Simulation summary

- MgCd2Hg3S6 [Cm]: PBEsol+D3(BJ) (remark: doubtful: it includes the strain energy of another functional's geometry) ΔH_mix relative to CdHgS2 (R3m) and MgHgS2 (R3m) 0.593 meV/atom
- ordered W0.5Mo0.5N [P3m1], (11-20) surface, 8.7 Å thick layer: DFT (PBEsol) average nearest-neighbor distance ⟨d_NN⟩ 1.980 Å, film thickness t from the outermost nuclear positions 7.588 Å, minimum interatomic distance 1.927 Å
- ordered Ga0.6Al0.4P [R3m], (11-20) surface, 3.9 Å thick layer: revPBE EA 3.4 eV
- ordered GaSe0.5S0.5, 2D slab: DFT (PBEsol) (remark: doubtful) EA 3.9 eV
- NbW3Se8 [Pmm2]: DFT-LDA density of states within about 0.4 eV of the Fermi energy 0.263 states/eV per atom
- ilmenite-type lithium niobate, F on the O site (F(O)), on 1 of 24 sublattice sites: DFT (PBEsol) ΔE_sub 0.5 eV
- ordered TiGe0.5Si1.5 [C2], As on the Si site (As(Si)) (next to 5 Si and 5 Ti), with 8.33% arsenic: DFT (PBE) length of lattice vector a 4.880 Å, b-axis lattice constant 8.390 Å, c 4.969 Å, mean distance between the dopant and its 10 nearest neighbours 2.747 Å, atomic volume change ΔΩ/Ω_0 0.723 %
- β-NaFeO2-type zinc germanium nitride, (100) surface, 13.6 Å thick layer: HSE06@PBE computed smallest valence-to-conduction band gap at the same k-point 2.417 eV; vs measured: bulk ZnGeN2 (Pna21): band gap = 3.2 eV
- ordered Ta0.5Nb0.5 [Cmmm], (010) surface, 9.3 Å thick layer: DFT (PBEsol) density of states within about 0.2 eV of the Fermi energy 1.297 states/eV per atom
- ScInO3 [R-3], (0001) surface, 9.5 Å thick layer: HSE06 hybrid DFT EA 2.7 eV
- TiRe [Cmmm], (010) surface, 18.2 Å thick layer: DFT (PBE) work function 4.8 eV
- Th3Ge2 [P4/mbm]: PET-OMat-S (machine-learned potential) average volume per atom 27 Å3/atom; vs measured: volume = 26.51 Å³/atom (diffraction)
- InGaAlSb3 [P3m1], (11-20) surface, 8.9 Å film: DFT (PBEsol) ionization energy 4.7 eV
- CoPdGe2 [P21], (100) surface, 4.8 Å thick layer: DFT (PBE) density of states within about 0.2 eV of the Fermi energy 0.822 states/eV per atom
- Ti2SiGe [Pmmm], neutral Ti vacancy (site 1 of 2), under -1.2% of biaxial strain in the (100) plane (on the ordered crystal's own axes), 32-atom cell, from the pure elements: PET-OMat-S (machine-learned potential) defect formation enthalpy ΔH_f 1.5 eV
- Ge2Sb2Te5 [Cm], (010) surface, 12.0 Å film: optB88-vdW (remark: doubtful: it includes the strain energy of another functional's geometry) specific surface energy 0.3 J/m2